rhombohedral CrTa$_{3}$Zr$_{2}$ in R-3m by rVV10 => density of states within about 0.2 eV of the Fermi energy 1.522 states/eV per atom
monoclinic Al$_{4}$BaSe$_{7}$ in C2/c by r²SCAN (remark: doubtful) => harmonic mean of the directional hole effective masses 0.927 m0
hexagonal AgLiP$_{2}$Sr$_{2}$ in P-6m2 by r²SCAN => m$_{e}$* 0.42 m0
monoclinic CdMg$_{2}$O$_{4}$Zn in Pm by PBEsol => harmonic mean of the directional hole effective masses 1.027 m0, VRH shear modulus G 35.22 GPa, aggregate Young's modulus Y (VRH) 96.31 GPa, ν (Hill average) 0.367, longitudinal wave velocity of the polycrystalline aggregate 5.987 km s⁻¹
tetragonal F$_{5}$GeK$_{2}$NaO in I4mm, +0.75% biaxial strain in the (110) plane by GW (G0W0@r2SCAN) => computed direct band gap 7.256 eV
Al in Fm-3m by PBEsol => elastic stiffness c44 38.53 GPa, ν (Hill average) 0.318, longitudinal wave velocity of the polycrystalline aggregate 6.832 km s⁻¹, transverse elastic wave velocity in the polycrystal 3.528 km s⁻¹, Debye temperature Θ$_{D}$ from the average sound velocity 464.4 K [observed: C44 28.3 GPa (fcc, single crystal), Poisson's ratio 0.34 (face-centered cubic), longitudinal speed of sound 6320 m/s (acoustic wave velocities), transverse speed of sound 3.04 km/s (approximate), Debye temperature 398 K (calorimetric, fitted to heat capacity curve)]
tetragonal CuGaSe$_{4}$Sn in I-4, +2% biaxial strain in the (001) plane by PET-OMat-S (machine-learned potential) => energy difference ΔE with respect to the unstrained lattice 2.672 meV/atom, average in-plane stress (σ$_{xx}$ + σ$_{yy}$)/2 (tensile > 0) 0.815 GPa
trigonal Br$_{6}$Ca$_{6}$O$_{2}$S in P-31m, on the lattice of Ca6SO2Cl6 by r2SCAN+D3(BJ) => bulk elastic modulus 56 GPa
palmierite-type Ba$_{3}$Nb$_{2}$O$_{8}$, at 3 GPa by SevenNet-l3i5 (machine-learned potential) => average volume per atom 17.4 Å³/atom [observed: Ba3Nb2O8 (R-3m) at ambient pressure: volume 17.29 Å³/atom (diffraction)]
hexagonal OZr$_{3}$ in P6$_{3}$22, at 15 GPa by r²SCAN => a 5.484 Å, length of lattice vector c 5.045 Å, mass density 7.321 g cm⁻³, average nearest-neighbor distance 2.214 Å, shortest Zr–X distance (X in the first shell) 2.214 Å, distance from Zr to its farthest first-shell neighbor 2.214 Å [observed: OZr3 (P6322): a = 5.617, c = 5.185 Å (powder, doped, neutron diffraction)]
K2ScTlCl6 in R3, R3 order with 20% unlike pairs by HSE06 => energy difference ΔE with respect to the R3 arrangement having 100% dissimilar-atom pairs -1.326 meV/atom
trigonal BaF$_{6}$InV in P312 by PBEsol+DMFT => largest paramagnetic-state d-shell local moment at long times 1.970 Bohr magnetons, max. d-shell μ$_{inst}$ 2.083 Bohr magnetons
trigonal AlGeS$_{3}$ in P-31m by rev-vdW-DF2 => harmonic mean of the directional hole effective masses 0.970 m0, VRH shear modulus G 19.20 GPa, aggregate Young's modulus Y (VRH) 49.47 GPa, elastic stiffness c11 149.8 GPa, elastic stiffness c12 37.99 GPa
tetragonal uranium diantimonide in P4/nmm by MS1 (remark: doubtful: the cells may be in different spin or electronic states, so their differences needn't come from the stated change) => average volume per atom 25.6 Å³/atom [observed: volume 26.59 Å³/atom (diffraction)]
ZnSiO3 in R3c by r²SCAN => average volume per atom 8.4 Å³/atom [observed: ZnSiO3 (C2/c): volume 11.05 Å³/atom (diffraction)]
β-oxygen in R-3m, -1% biaxial strain in the (0001) plane by rVV10 => highest spin moment of any atom 0.646 Bohr magnetons, energy difference ΔE with respect to the unstrained lattice 0.123 meV/atom, average in-plane stress (σ$_{xx}$ + σ$_{yy}$)/2 (tensile > 0) -0.115 GPa
orthorhombic FeScW in Imma by PBEsol => E$_{f}$ -0.09 eV/atom
monoclinic HgPbTe$_{2}$ in C2/m, R-3m order by r²SCAN => average volume per atom 31.6 Å³/atom
C10F8 in P21/c, at 0.5 GPa by rVV10 (remark: doubtful) => harmonic mean of the directional hole effective masses 6.152 m0
YAlB2O6 in R-3 by PBEsol (remark: doubtful) => harmonic mean of the directional hole effective masses 2.412 m0
rhombohedral CH$_{6}$F$_{6}$N$_{3}$As in R-3m, at 3 GPa by r2SCAN+D3(BJ) => a 8.132 Å, length of lattice vector c 14.96 Å, mass density 2.896 g cm⁻³, ΔV/V -10.77 %
hexagonal CoIrNb in P6$_{3}$/mmc by HSE12 (remark: without LO-TO splitting) => maximum zone-center phonon frequency (no LO-TO splitting) 252 cm^-1
tetragonal Ga$_{10}$La$_{2}$Ni in I4/mmm, +1% biaxial strain in the (100) plane by PET-OMAD-S (machine-learned potential) => energy difference ΔE with respect to the unstrained lattice 0.953 meV/atom, average in-plane stress (σ$_{xx}$ + σ$_{yy}$)/2 (tensile > 0) 0.694 GPa
monoclinic calcium orthovanadate in C2/m, -2.25% uniaxial strain along [010] by r²SCAN => energy difference ΔE with respect to the unstrained lattice 2.667 meV/atom, uniaxial normal stress (compression negative) -2.718 GPa